First-principles data

Compound & Space group & System & experiment & Method & V/N [Å³ per atom] \\
\hline
Cu2HgGeSeS2Te & Cm & - & - & BEEF-vdW & 24 \\
LaInO3 & Pm-3m & - & LaInO3 (Pnma): volume 13.97 Å³/atom (295 K, diffraction) & HSE06 hybrid DFT & 14 \\
Mg3NbIr4 & I4/mmm & - & - & r2SCAN meta-GGA & 15 \\
CrRhPtPd & P4mm & +3% equibiaxial strain in (100) & - & r2SCAN meta-GGA & 15 \\
ZnS & P63mc & -1.2% strain applied along the [11-20] axis & unstrained ZnS (4-layer polytype, P63mc): volume 19.81 Å³/atom (diffraction) & PET-OMAD-S (machine-learned potential) & 19 \\
MnTeS2 & R-3m & +2% biaxial strain in the (0001) plane & - & DFT (PBEsol) & 20 \\
MgZnHg2SeTe3 & Aem2 & - & - & HSE06 hybrid DFT & 31 \\
MgHfPtZn & F-43m & - & - & DFT (PBEsol) & 17 \\